Compound; Symmetry; Case; Theory; Remark; Result; measured
hexagonal TiSiC2; P63mc, hexagonal; -; GGA-PBEsol; doubtful; "mean electronic dielectric constant ε_∞ 13.06; orientationally averaged refractive index in the long-wavelength limit 3.615"; -
GaAl2As3; P3m1; +1.6% uniaxial strain along [1-100], other dimensions held; GGA-PBEsol; doubtful; "mean electronic dielectric constant ε_∞ 11.26; orientationally averaged refractive index in the long-wavelength limit 3.356"; -
cubic boron monoarsenide; -; -; GGA-PBEsol; -; "mean electronic dielectric constant ε_∞ 9.869; orientationally averaged refractive index in the long-wavelength limit 3.142; birefringence Δn (n_e − n_o) 0.000"; refractive index = 3.02 (single crystal, at 778 nm, Brewster angle)
trigonal AlYN2; P3m1, trigonal; -; GGA-PBE; -; "mean electronic dielectric constant ε_∞ 6.113; orientationally averaged refractive index in the long-wavelength limit 2.472; birefringence Δn (n_e − n_o) -0.139"; -
trigonal ordered GaP0.5As0.5; P3m1, trigonal; -; GGA-PBEsol; doubtful; "mean electronic dielectric constant ε_∞ 12.65; orientationally averaged refractive index in the long-wavelength limit 3.557"; -
cubic titanium(IV) oxide (TiO2); Fd-3m, cubic; -; GGA-PBE; -; "mean electronic dielectric constant ε_∞ 3.224; orientationally averaged refractive index in the long-wavelength limit 1.796; birefringence Δn (n_e − n_o) 0.000"; "TiO2 (anatase, I41/amd): refractive index = 2.55 (visible); TiO2 (rutile, P42/mnm): electronic permittivity = 7.37 (weighted mean over directions), size of the birefringence = 0.287 (mean value)"
orthorhombic ordered AlP0.25As0.5Sb0.25; Pmm2, orthorhombic; -; GGA-PBEsol; doubtful; "mean electronic dielectric constant ε_∞ 10.12; orientationally averaged refractive index in the long-wavelength limit 3.180"; -
rhombohedral BeK4P2; R-3m, rhombohedral; -; GGA-PBE; doubtful; "mean electronic dielectric constant ε_∞ 4.354; orientationally averaged refractive index in the long-wavelength limit 2.087"; -